Calculated properties

AuIn2 in Fm-3m, no. 225 / vdW-DF3-opt2 / bulk modulus 60 GPa
YGG (YGG) / r2SCAN+D3 / bulk modulus 179 GPa [measured: bulk modulus = 175 GPa (garnet, single crystal, from measured elastic constants, Brillouin scattering)]
inverse spinel diiron nickel tetraoxide in Imma, no. 74 / PET-OMat, Reuss's bound at 300 K, on a structure that the potential relaxed and DFT didn't / bulk modulus 158 GPa [measured: NiFe2O4 (Fd-3m): bulk modulus = 198.2 GPa]
L12 ZrRh3 / BLYP / bulk modulus 186 GPa
rhombohedral tetraboron carbide, based on the r2SCAN crystal structure / RPA / bulk modulus 234 GPa [measured: bulk modulus = 233.3 GPa (rhombohedral boron carbide, ceramic, 300 K, resonant ultrasound spectroscopy)]
Ba4Ru3O10 in Cmce, no. 64 / r2SCANh / bulk modulus 111 GPa [measured: bulk modulus = 113.3 GPa (X-ray diffraction to 5.4 GPa)]
lithium gadolinium tetrafluoride in I4_1/a, no. 88 / optB88-vdW / bulk modulus 81 GPa [measured: bulk modulus = 76 GPa (Birch-Murnaghan fit)]
quartz-type gallium(III) arsenate / PBE+D3 / bulk modulus 37 GPa